Calculated properties

According to PBE+D3(BJ), tetragonal MgNaAs (No. 129) (+2.4% biaxial (001) strain at constant perpendicular cell length) (remark: without LO-TO splitting) has a highest Γ-point phonon frequency of 317 cm⁻¹. At the PBE level, trigonal silicon carbide (SiC) (No. 156) (remark: without LO-TO splitting) shows a highest Γ-point phonon frequency of 888 cm⁻¹. When SiC (3C (zinc blende), F-43m) is measured, the highest zone-centre phonon is 797.5 cm⁻¹ (292 K, FTIR reflectance). At the SCAN level, NaCl-type cesium chloride (remark: without LO-TO splitting) shows a highest Γ-point phonon frequency of 83 cm⁻¹. As measured, CsCl (Pm-3m) has a highest zone-centre phonon of 101 cm⁻¹ (film, far-infrared transmission). At the r2SCAN level, tetragonal ordered Hf0.5Zr0.5C (No. 123) ([001] axis strained uniaxially by -3.6%) (remark: without LO-TO splitting) shows a highest Γ-point phonon frequency of 638 cm⁻¹. At the PET-OMat-S (machine-learned potential) level, tetragonal HfBa2Te4 (No. 139) (remark: without LO-TO splitting) shows a highest Γ-point phonon frequency of 172 cm⁻¹. At the PBEsol level, cubic cadmium selenide (CdSe) (No. 216) (constrained to the CdS lattice) (remark: without LO-TO splitting) shows a highest Γ-point phonon frequency of 210 cm⁻¹. In the lab, unstrained CdSe (zincblende, F-43m) shows a zone-centre TO phonon of 169 cm⁻¹ (300 K). At the PET-MAD-S 1.6 (machine-learned potential) level, trigonal Ga2BaH2 (No. 164) ([0001] axis strained uniaxially by -3%) (remark: without LO-TO splitting) shows a highest Γ-point phonon frequency of 1483 cm⁻¹. According to r2SCAN+rVV10, tetragonal Ti2CaBaO6 (No. 99) (remark: without LO-TO splitting) has a highest Γ-point phonon frequency of 786 cm⁻¹. According to r2SCAN, trigonal Sc2GaInN4 (No. 156) (constrained to the InGaAl2N4 lattice) (remark: without LO-TO splitting) has a highest Γ-point phonon frequency of 815 cm⁻¹. At the r2SCAN level, Th3Ge2 (P4/mbm) (remark: without LO-TO splitting) shows a highest Γ-point phonon frequency of 171 cm⁻¹. At the MEAM (force field) level, monoclinic CoFe4Mn3 (No. 12) (remark: without LO-TO splitting) shows a highest Γ-point phonon frequency of 289 cm⁻¹. According to PBE, YSc2InN4 (R3m) (remark: without LO-TO splitting) has a highest Γ-point phonon frequency of 592 cm⁻¹. At the PET-OMAD-S (machine-learned potential) level, LiCuIn2Se4 (I-4) (-1.2% biaxial strain in the (001) plane) (remark: without LO-TO splitting) shows a highest Γ-point phonon frequency of 374 cm⁻¹. At the PBE level, K3Sb (P63/mmc) (remark: without LO-TO splitting) shows a highest Γ-point phonon frequency of 129 cm⁻¹. At the SevenNet-l3i5 (machine-learned potential) level, tetragonal ZnPtLi2 (No. 123) (remark: without LO-TO splitting) shows a highest Γ-point phonon frequency of 482 cm⁻¹. At the MACE-MPA-0 (machine-learned potential) level, ScGa2AlO6 (R3) (remark: without LO-TO splitting) shows a highest Γ-point phonon frequency of 664 cm⁻¹.